{"formula": "YRhSi3", "sg": "I4mm", "xc": "r2SCAN meta-GGA", "calculated band gap [eV]": 0.00}
{"formula": "UMo4Ir15", "sg": "R-3m", "case": "compare: mixture", "xc": "LDA against the same mixture", "energy in LDA above the mixture of its competing phases [meV per atom]": 38}
{"formula": "Cs6AuSbPo", "sg": "Imm2, No. 44", "xc": "r2SCAN+rVV10", "density [g/cm³]": 4.27, "energy above competing phases [meV/atom]": 65, "cohesive energy [eV/atom]": 2.17}
{"formula": "Li5AuSb2", "sg": "R-3m, No. 166", "xc": "r2SCAN+rVV10", "net magnetic moment [μB per atom]": 0.00}
{"formula": "Cs2BiTaO6", "sg": "Fm-3m, No. 225", "xc": "HSE06 hybrid DFT", "formation energy [eV per atom]": -1.63}
{"formula": "CsWF7", "sg": "R3", "xc": "HSE06 hybrid DFT", "calculated band gap [eV]": 6.44}
{"formula": "TaGaAl2", "sg": "I4/mmm", "xc": "r2SCAN meta-GGA", "formation energy [eV per atom]": -0.35}
{"formula": "PrRe4Si2", "sg": "Cmmm, No. 65", "xc": "DFT (PBE)", "density [g/cm³]": 12.91, "energy above competing phases [meV/atom]": 10, "states at Fermi level [per eV per atom]": 0.73}
{"formula": "Cs2TlSb3", "sg": "R3m, No. 160", "xc": "DFT (PBEsol)", "calculated band gap [eV]": 0.47}
{"formula": "ThHfN3", "sg": "Pbam", "xc": "r2SCAN meta-GGA", "volume [Å³ per atom]": 14.3}
{"formula": "Nb5Co9Ga3Ge2", "sg": "R3m, No. 160", "xc": "r2SCAN meta-GGA", "density [g/cm³]": 8.81, "energy above competing phases [meV/atom]": 54, "cohesive energy [eV/atom]": 5.11, "states at Fermi level [per eV per atom]": 0.13}
{"formula": "LuAu2In", "sg": "Fm-3m", "experiment": "volume 19.84 Å³/atom (diffraction)", "xc": "r2SCAN meta-GGA", "volume [Å³ per atom]": 20.2}
{"formula": "NbMnSi", "sg": "P-62m, No. 189", "experiment": "volume 14.07 Å³/atom (diffraction)", "xc": "DFT (PBE)", "volume [Å³ per atom]": 14.0}
{"formula": "Li4SmTl4Pb", "sg": "P4/m, No. 83", "xc": "r2SCAN meta-GGA", "volume [Å³ per atom]": 22.8}
{"formula": "chalcopyrite AgGaS2", "sg": "I-42d", "experiment": "band gap 2.7 eV (chalcopyrite, 298 K)", "xc": "HSE06 hybrid DFT", "calculated least direct gap [eV]": 2.13}
{"formula": "TlCu2C3N3", "sg": "Cm, No. 8", "xc": "a learned potential, on a structure that the potential relaxed and DFT didn't", "volume by a learned potential, on a structure that it relaxed and DFT didn't [Å³ per atom]": 17.61, "formation energy by a learned potential, on a structure that it relaxed and DFT didn't [eV per atom]": 0.358, "energy above rivals by a learned potential, on a structure that it relaxed and DFT didn't [meV per atom]": 372}